compound	space group	system	functional	remark	result	experiment
RuCuBaAs2	I-4m2	-	r²SCAN+rVV10	doubtful: it includes the strain energy of another functional's geometry	heat of formation -0.61 eV/atom	-
thortveitite-type In2Ge2O7(110) surface	-	film thickness 5.3 Å	PBE	-	CBM depth below vacuum 5.86 eV	-
trirutile TiLi2F6(001) surface	-	film thickness 4.5 Å	LDA	-	CBM depth below vacuum 3.62 eV	-
2H-GaSb	-	-	PBEsol+D3	doubtful: it includes the strain energy of another functional's geometry	heat of formation -0.11 eV/atom	GaSb (F-43m): formation enthalpy = -41.9 kJ/mol
In2Se5	-	2D form	AM05	-	CBM depth below vacuum 4.09 eV	-
MoW3S8	P-6m2	neutral S vacancy (VS) (site 1 of 4), 48-atom simulation cell	PBE	-	calculated largest energy gap near the Fermi level 0.392 eV; calculated occupied-unoccupied gap 0.392 eV	Mo0.25W0.75S2 (alloy, P63/mmc): band gap = 2.27 eV (1 layer, 300 K, scanning tunnelling spectroscopy)
InCuO2(11-20) surface	P3m1	film thickness 5.2 Å	MACE-MPA-0 (machine-learned potential)	-	surface energy γ 0.60 J/m²	-
In3GaP3As	R3m	neutral As vacancy, 32-atom cell, from the pure elements	PBEsol	-	E_f 2.11 eV	-
Al2GaAs3(010) surface	Imm2	film thickness 6.1 Å	PBE	-	ionisation energy 5.17 eV	-
AuCsTe	Pmma	substitutional As impurity at the Te site (AsTe), (001)-oriented, in-plane biaxial strain of -2.4%, 1 of 8 sites doped	PBEsol	-	M_tot per cell 0.997 Bohr magnetons; maximum local spin moment 0.247 Bohr magnetons	-
PbBr2	-	2D form	PBEsol	-	mean in-plane stiffness (2D Young's modulus) 14.06 N/m	-
GaAs(110) surface	-	film thickness 16.3 Å	HSE06@PBE	-	calculated energy band gap 1.26 eV	bulk GaAs (zincblende, F-43m): band gap = 1.43 eV
TiVO4	Pmc21	-	HSEsol	-	maximum local spin moment 1.045 Bohr magnetons	-
PdPtSi2(010) surface	Pmc21	film thickness 18.0 Å	PBEsol	-	surface energy γ 2.24 J/m²	-
MoWS3Se	R3m	neutral antisite W on the Se sublattice (WSe), 24-atom cell, chemical potentials of the pure elements	PBEsol	doubtful: it includes the strain energy of another functional's geometry	E_f 5.85 eV	-
SiGe	Cm	Bi substituting for Ge (site 2 of 6), 16.7% Bi	PBEsol	-	cell parameter a 9.885 angstrom; b 3.951 angstrom; unit-cell edge length c 15.55 angstrom; average distance from the impurity site to the 4 nearest atoms 2.678 angstrom; volume change per atom 6.554 %	-